DFT results

When tetragonal ordered In0.5Ga0.5N [P-4m2] is calculated with hybrid DFT (HSE06), the calculated smallest direct gap is 1.11 eV, the calculated band-gap energy (incl. SOC) is 1.11 eV, the density is 6.63 g/cm3 and the energy relative to competing phases is 96 meV per atom. Measurements on In0.5Ga0.5N (alloy, wurtzite, P63mc) find a band gap of 1.75 eV (film, 295 K, optical absorption).

When orthorhombic rubidium copper zirconium sulfide (RbCuZrS3) [Pnma] is calculated with hybrid DFT (HSE06), the calculated smallest direct gap is 1.37 eV and the calculated band-gap energy (incl. SOC) is 1.37 eV. In the lab, RbCuZrS3 (Cmcm) shows a band gap of 1.44 eV (diffuse reflectance).